First-principles data

Sn5Ge2Si3 (R3m) by MACE-MPA-0 (machine-learned potential) → E_form 0.1 eV atom⁻¹
Sn₄GeSeTe₄ (11-20) (R3m, No. 160), 4.3 Å film by DFT-PBEsol → electron affinity (EA) 3.9 eV
HfZr₃Se₂S₆ (C2, No. 5) by DFT (LDA) → E_form -1.5 eV atom⁻¹
rhombohedral Sb2Te3 (R-3m), neutral Te-on-Sb antisite, 35-atom cell by r2SCAN+D3(BJ) → mean radial displacement of the defect's first coordination shell (positive outward) 0.023 angstrom, max. displacement of host atoms 0.030 angstrom
PbSnBr₄ (C2/m, No. 12), 2D slab, 1 layer by DFT (LDA) → ionization energy 6.8 eV
corundum-type Ti2O3 (R-3c), neutral Ti vacancy, 40-atom cell by DFT-r2SCAN → average DOS within approximately ±0.4 eV of the Fermi level 0.433 states/eV per atom
ZnAlInSe4 (I-4) by DFT-PBEsol (remark: doubtful: it includes the strain energy of another functional's geometry) → E_form -0.7 eV atom⁻¹
PtPdSi₂ (010) (Pmc2₁, No. 26), 18.2 Å film by DFT-PBE → average DOS within approximately ±0.2 eV of the Fermi level 0.421 states/eV per atom
InAlSb2 (R3m) by PET-OMat-S (machine-learned potential) → volume 33 Å³ per atom
zinc(II) oxide, N_O defect, 5.56% N by PBE+D3 → largest atomic spin magnetic moment 0.128 μ_B
InBTeF₄ (110) (F-43m, No. 216), 5.4 Å film by PET-MAD-S 1.6 (machine-learned potential) (remark: doubtful: the cells may differ in a second way, such as a distortion that only some of them made, so their differences needn't come from the stated change) → specific surface energy -0.3 J/m2
Cd₄SeS₃ (P-43m, No. 215) by DFT (LDA) → volume 25 Å³ per atom
BiSb3Se3Te3 (Cm), sheet, 1 layer by HSE06@PBE (remark: doubtful) → electron affinity (EA) 4.4 eV
rutile-type iridium dioxide, Ga_Ir defect, 1 in 8 by DFT-r2SCAN → cell parameter a 4.506 angstrom, c lattice constant 3.155 angstrom, mean dopant-site bond length (CN = 6) 1.973 angstrom, relative change in mean atomic volume -0.816 %
InGaSeTe (P3m1), sheet, 1 layer by DFT (LDA) (remark: doubtful) → electron affinity (EA) 4.7 eV
GaAl₂P₂As (010) (Imm2, No. 44), 11.8 Å film by PBE+D3(BJ) → calculated band-gap energy 1.1 eV
Sc3AlN4 (R-3m), (11-20) surface, 6.2 Å film by optB88-vdW (remark: doubtful: it includes the strain energy of another functional's geometry) → specific surface energy 2.7 J/m2
CuCrSe2 (R3m), neutral Cr vacancy, 28-atom cell by DFT-PBE → average DOS within approximately ±0.4 eV of the Fermi level 0.301 states/eV per atom, spin polarization around the Fermi energy 56.02 %, total spin moment per cell 15.66 μ_B, largest atomic spin magnetic moment 2.961 μ_B
A15 trichromium silicide, Va_Si× defect, 32-atom cell by DFT-PBEsol → average DOS within approximately ±0.4 eV of the Fermi level 0.679 states/eV per atom
KNaTe (F-43m) by SevenNet-0+D3(BJ) (machine-learned potential) → volume 38 Å³ per atom [experiment: KNaTe (Pnma): volume = 33.78 Å³/atom (diffraction)]
FeCo₂ (P-3m1, No. 164) by DFT (LDA) → magnetic moment per atom 1.9 μB/atom
AuCuSn₂ (10-10) (P-3m1, No. 164), 7.3 Å film by DFT-PBEsol → mean nearest-neighbour (NN) spacing 2.632 angstrom, height difference between the highest and lowest nuclei in the film 5.602 angstrom, minimum atomic pair distance r_min 2.620 angstrom
Si₂GeC (P-4m2, No. 115) by MS2 → average DOS within approximately ±0.4 eV of the Fermi level 0.123 states/eV per atom
NiAs-type vanadium monophosphide by DFT-PBEsol (remark: doubtful) → average Fermi velocity 2.521 10⁵ m/s
In₂GaAsSb₂ (Imm2, No. 44) by DFT-PBEsol → volume 30 Å³ per atom
Mg₄ZnO₅ (Immm, No. 71) by DFT-PBE → electron effective mass m* 0.32 m_0
Cd₅S₂Se₂Te (100) (Imm2, No. 44), 6.4 Å film by DFT-r2SCAN → ionization energy 5.9 eV
hexagonal Y2O2S (P-3m1), (11-20) surface, 3.8 Å film by HSE06@PBE → electron affinity (EA) 1.9 eV
RuIr (P4/mmm, No. 123), Va_Ru× defect, 32-atom cell by DFT-PBE → average DOS within approximately ±0.4 eV of the Fermi level 1.016 states/eV per atom
WSSe, S_Se× defect in a sheet, 36-atom cell by DFT-r2SCAN (remark: doubtful) → ionization energy 5.3 eV
Hf₃Zr₃Al₂N₂ (Amm2, No. 38) by DFT-PBEsol → average DOS within approximately ±0.4 eV of the Fermi level 0.546 states/eV per atom
AgCu₃Ni₂Sn₂ (Pm, No. 6), Va_Sn× defect (site 2 of 2), 32-atom cell by DFT-r2SCAN → average DOS within approximately ±0.4 eV of the Fermi level 0.440 states/eV per atom